We ran r2SCAN+D3(BJ)-ATM on monoclinic sodium orthotantalate (No. 12) (remark: doubtful) and found that its direction-averaged hole mass m<sub>h</sub> (harmonic mean) is 1.610 mₑ.
We ran r2SCAN on tetragonal Ti<sub>3</sub>MoGa<sub>2</sub> (No. 123) and found that its average volume per atom is 15.7 Å³/atom.
We ran PBEsol on tetragonal AgCd<sub>2</sub>GaSe<sub>4</sub> (No. 121) and found that its direction-averaged hole mass m<sub>h</sub> (harmonic mean) is 0.121 mₑ, its polycrystalline shear modulus in the Voigt-Reuss-Hill approximation is 16.95 GPa, its modulus of elasticity (Hill average) is 46.17 GPa, its elastic modulus C<sub>11</sub> is 70.47 GPa and its elastic modulus C<sub>12</sub> is 49.52 GPa.
We ran PBEsol+D3 on gamma-indium monoselenide (+1.5% shear deformation between [1-100] and [0001]) (remark: without LO-TO splitting) and found that its highest optical phonon frequency at Γ is 234 cm-1. In the lab, unstrained InSe (gamma (layered), R3m) shows a highest zone-centre phonon of 227 cm⁻¹ (Raman).